{"formula": "orthorhombic potassium manganese trifluoride", "sg": "Pnma", "xc": "r2SCAN meta-GGA", "remark": "not the ground state", "largest spin moment on one atom [μB]": 4.428, "lab value": "ordered moment 4.8 μB (for Mn, give or take 0.2, at 10 K, by neutron diffraction, on a powder)"}
{"formula": "AlCr₄Nb₅", "sg": "P4/mmm", "xc": "HISS", "density of states within about 0.2 eV of the Fermi level [states/eV per atom]": 0.569}
{"formula": "Pd2Si", "sg": "P4/nmm", "case": "(100) surface, 5.6 Å film", "xc": "r2SCAN meta-GGA", "work function [eV]": 4.6, "lab value": "Pd2Si (P-62m): work function 5.1 eV"}
{"formula": "Fe₂Pd₈Sb", "sg": "C2/m", "case": "(100) face, 13.3 Å film", "xc": "r2SCAN meta-GGA", "magnetic moment [μB per atom]": 0.8}
{"formula": "EuAl2Ge2", "sg": "P-3m1", "case": "(11-20) surface, 6.3 Å film", "xc": "DFT (PBEsol)", "density of states within about 0.2 eV of the Fermi level [states/eV per atom]": 1.084, "spin polarisation near the Fermi level [%]": 77.03, "largest spin moment on one atom [μB]": 6.819}
{"formula": "Mo₂V₉", "sg": "C2/m", "xc": "r2SCAN+SOC", "density of states within about 0.4 eV of the Fermi level [states/eV per atom]": 1.297}
{"formula": "CoITe", "sg": "C2/m", "xc": "HSEsol", "calculated smallest direct gap [eV]": 1.240}
{"formula": "Cl₅Fr₂MoO", "sg": "I4mm", "case": "(100) face, 10.9 Å film", "xc": "BEEF-vdW", "largest spin moment on one atom [μB]": 0.833}